{"formula": "PbZnSeTe", "sg": "Fmmm", "xc": "DFT-PBEsol", "cell length a [Å]": 7.577, "lattice constant b [Å]": 8.445, "unit-cell parameter c [Å]": 13.56, "mass density [g/cc]": 7.335, "average nearest-neighbor distance [Å]": 2.830, "shortest Pb nearest-neighbour distance [Å]": 2.790}
{"formula": "TiGeO4", "sg": "Cmmm", "case": "(100)-plane biaxial strain: -1%", "xc": "PBE+U", "V/N [Å³ per atom]": 10.3}
{"formula": "CdSnAsBi", "sg": "R3m", "xc": "PET-OMAD-S (machine-learned potential)", "remark": "without LO-TO splitting", "highest-frequency Γ mode without LO–TO splitting [cm⁻¹]": 211}
{"formula": "LuYNi2In", "sg": "Amm2", "case": "(100)-plane biaxial strain: +3%", "xc": "DFT-PBEsol", "cell length a [Å]": 3.477, "lattice constant b [Å]": 3.937, "unit-cell parameter c [Å]": 14.39, "mass density [g/cc]": 8.361, "average nearest-neighbor distance [Å]": 2.641, "shortest Lu nearest-neighbour distance [Å]": 2.746}
{"formula": "ordered SrPd2AsSb0.5P0.5", "sg": "P4mm", "case": "(100)-plane biaxial strain: +1.6%", "xc": "DFT-PBE", "mean density of states in a window of roughly ±0.2 eV centred on E_F [states/eV per atom]": 0.451, "E_strain [meV/atom]": 4.640, "average in-plane stress (tensile positive) [GPa]": 2.260}
{"formula": "HfZr3O8", "sg": "Amm2", "case": "+0.5% uniaxial strain along [100]", "xc": "DFT-PBEsol", "cell length a [Å]": 3.597, "lattice constant b [Å]": 7.133, "unit-cell parameter c [Å]": 10.32, "mass density [g/cc]": 7.272, "average nearest-neighbor distance [Å]": 2.071, "shortest Hf nearest-neighbour distance [Å]": 2.060}
{"formula": "barium copper sulfide fluoride (BaCuSF)", "sg": "P4/nmm", "xc": "DFT (LDA)", "V/N [Å³ per atom]": 17.6}
{"formula": "EuRu2GaAs", "sg": "I4mm", "case": "(001)-plane biaxial strain: -0.75%", "xc": "DFT-PBE", "remark": "doubtful", "mean density of states in a window of roughly ±0.2 eV centred on E_F [states/eV per atom]": 1.226, "spin polarization around the Fermi energy [%]": 51.61}
{"formula": "Li2SrGa2", "sg": "I4/mmm", "case": "(001)-plane biaxial strain: +2%", "xc": "PET-OMat-S (machine-learned potential)", "E_strain [meV/atom]": 3.067, "average in-plane stress (tensile positive) [GPa]": 1.106}
{"formula": "CdZn5O6", "sg": "Cm", "xc": "PET-OMAD-S (machine-learned potential)", "V/N [Å³ per atom]": 12.4}
{"formula": "ordered MgSn0.5Si0.5N2", "sg": "C2", "case": "+3.6% biaxial strain parallel to (001), zero out-of-plane strain", "xc": "DFT-r2SCAN", "directional harmonic mean hole mass ⟨1/m_h*⟩⁻¹ [mₑ]": 4.839, "E_strain [meV/atom]": 34.82, "average in-plane stress (tensile positive) [GPa]": 12.12}
{"formula": "CdMnTe2", "sg": "I-42d", "xc": "DFT-PBE", "remark": "not the ground state", "maximum spin magnetic moment on a single atom [μ_B]": 4.169, "relative energy vs. the Pmn21 polymorph [meV/atom]": -9.00}
{"formula": "HfZrO4", "sg": "Pc", "case": "at 16 GPa", "xc": "DFT-PBE", "V/N [Å³ per atom]": 10.7}
{"formula": "V2NbN3", "sg": "P-6", "xc": "DFT-PBEsol", "V/N [Å³ per atom]": 9.9}
{"formula": "t-zirconium(IV) oxide", "case": "(001)-plane biaxial strain: -2.4%", "measured": "unstrained ZrO2 (tetragonal, P42/nmc): highest zone-centre phonon = 648 cm⁻¹ (powder, Raman spectroscopy)", "xc": "CHGNet 0.3.0 (machine-learned potential)", "remark": "without LO-TO splitting", "highest-frequency Γ mode without LO–TO splitting [cm⁻¹]": 610}
{"formula": "BaMoS4", "sg": "I41/a", "case": "-1% uniaxial strain along [001]", "xc": "DFT-PBEsol", "remark": "doubtful: the result may have an error that comes from the set-up or the analysis", "average electron effective mass [mₑ]": 1.49}
{"formula": "WMoSTe3", "sg": "P3m1", "xc": "rev-vdW-DF2", "V/N [Å³ per atom]": 23.3}
{"formula": "sodium bismuth disulfide (NaBiS2)", "sg": "R-3m", "case": "(0001)-plane biaxial strain: -1%", "xc": "DFT-PBE", "cell length a [Å]": 4.028, "unit-cell parameter c [Å]": 20.60, "mass density [g/cc]": 5.095, "average nearest-neighbor distance [Å]": 2.868, "shortest Na nearest-neighbour distance [Å]": 2.939, "maximum first-shell bond length around sodium [Å]": 2.939}
{"formula": "chalcopyrite zinc silicon diarsenide", "xc": "PET-OMat-S (machine-learned potential)", "V/N [Å³ per atom]": 22.2}
{"formula": "Ge3Zr2HfO9", "sg": "P-3m1", "xc": "MACE-MPA-0 (machine-learned potential)", "V/N [Å³ per atom]": 14.8}
{"formula": "cubic PbTiO3", "sg": "Pm-3m", "measured": "a = 3.97 Å (cubic); PbTiO3 (P4mm): density = 7.9 g/cm³ (single crystal)", "xc": "DFT-PBEsol", "mass density [g/cc]": 8.345, "average nearest-neighbor distance [Å]": 2.123, "cell length a [Å]": 3.921, "avg. NN distance at the Pb site (12 neighbors) [Å]": 2.773}
{"formula": "Sb2Se2Te", "case": "ultrathin sheet, uniaxial ΔL/L_0 = +0.75% along the in-plane direction orthogonal to a shortest lattice vector", "xc": "DFT-r2SCAN", "ionization potential (IP) [eV]": 5.66}
{"formula": "CoNi6Al", "sg": "P4/mmm", "xc": "EAM (force field)", "V/N [Å³ per atom]": 11.5}
{"formula": "ordered In0.75Ga0.25Te0.5Se0.5", "sg": "P3m1", "xc": "B3LYP", "calculated minimum direct energy gap [eV]": 1.004}
{"formula": "Ti2Ta2NbCo5", "sg": "P4/mmm", "case": "+3% biaxial strain parallel to (110), zero out-of-plane strain", "xc": "DFT-PBE", "mean density of states in a window of roughly ±0.2 eV centred on E_F [states/eV per atom]": 1.296, "average in-plane stress (tensile positive) [GPa]": 11.10}
{"formula": "ordered YSc2.5In0.5N4", "sg": "P4/mmm", "xc": "PET-MAD-S 1.6 (machine-learned potential)", "isotropic shear modulus μ (Hill approximation) [GPa]": 134.9, "isotropic Young's modulus in the Voigt–Reuss–Hill (VRH) scheme [GPa]": 322.8, "stiffness matrix element C11 [GPa]": 346.3, "stiffness matrix element C12 [GPa]": 83.10, "stiffness matrix element C13 [GPa]": 94.44, "stiffness matrix element C33 [GPa]": 356.9}
{"formula": "ordered GaAs0.75Sb0.25", "sg": "Cm", "case": "+1.5% biaxial strain parallel to (001), zero out-of-plane strain", "xc": "DFT-PBEsol", "E_strain [meV/atom]": 4.602, "average in-plane stress (tensile positive) [GPa]": 2.119}
{"formula": "AgTlCrO3", "sg": "Pnma", "xc": "PBE+U", "magnetic moment per atom [Bohr magnetons per atom]": 0.45}
{"formula": "BAlPSb", "sg": "Pmm2", "xc": "DFT-r2SCAN", "mean density of states in a window of roughly ±0.2 eV centred on E_F [states/eV per atom]": 0.272, "Fermi velocity averaged over the Fermi surface [10⁵ m/s]": 6.026}
{"formula": "AuBe5-type ZrNi5", "sg": "F-43m", "case": "+2.4% biaxial strain in the (111) plane", "xc": "SevenNet-l3i5 (machine-learned potential)", "V/N [Å³ per atom]": 12.8}
{"formula": "WMo2Si6", "sg": "C222", "case": "+1.5% biaxial strain parallel to (010), zero out-of-plane strain", "xc": "SevenNet-0 (machine-learned potential)", "E_strain [meV/atom]": 8.065, "average in-plane stress (tensile positive) [GPa]": 6.142}
{"formula": "Mg2AsI", "sg": "P3m1", "xc": "DFT-PBEsol", "remark": "doubtful", "directional harmonic mean hole mass ⟨1/m_h*⟩⁻¹ [mₑ]": 0.294}